DFT results

At the PET-MAD-S 1.6 (machine-learned potential) level, MgCu3 (Pmmn) shows a compression modulus of 93 GPa.
According to DFT-LDA, LiHfRhGe (F-43m) (remark: without LO-TO splitting) has a highest Γ-point phonon frequency of 420 cm^-1.
At the PET-OMat-S (machine-learned potential) level, Co6CuAu (P2/m) shows a lowest optical phonon frequency at Γ (imaginary shown as negative) of 61.26 cm^-1.
According to r²SCAN, Ni3Sn (Fm-3m) has a mean atomic volume of 12.6 Å^3/atom. Experiment gives Ni3Sn (Fm-3m) a volume of 13.37 Å³/atom (diffraction).
According to HSE06+D3(BJ), C4H5IN2O (P-1) (at 2 GPa) has a calculated VBM–CBM gap of 4.49 eV.
According to r²SCAN, Ba2Pd2SeS3 (C2) has a calculated density of 5.178 g cm⁻³, an average nearest-neighbor distance of 2.580 angstrom, a lattice parameter a of 15.70 angstrom, a b lattice parameter of 6.905 angstrom, a c-axis lattice parameter of 10.80 angstrom and a β angle of the conventional unit cell of 133.5 degrees.
At the HSE06+D3 level, C6H8N2 (P21/c) shows an electron band mass of 2.00 m₀.
According to SevenNet-0 (machine-learned potential), MgTi3Ni4 (R-3m) has a formation energy from the elements of -0.39 eV/atom.
According to HSE, Pb2ZrO4 (I4/mmm) (on the lattice of Ba2ZrO4) has a calculated direct gap Eg,dir of 2.787 eV.
At the vdW-DF-cx level, Nb3B4 (Immm) (+1.5% shear strain between [010] and [100]) shows an electronic DOS in a window of about ±0.2 eV centered on the Fermi energy of 0.296 states/eV per atom.
At the HSE level, CsZnBiBr6 (P-31c) shows a calculated VBM–CBM gap of 4.30 eV.
According to GGA-PBEsol, rubidium hexafluoroplatinate(IV) (P-3m1) has a mean atomic volume of 16.3 Å^3/atom.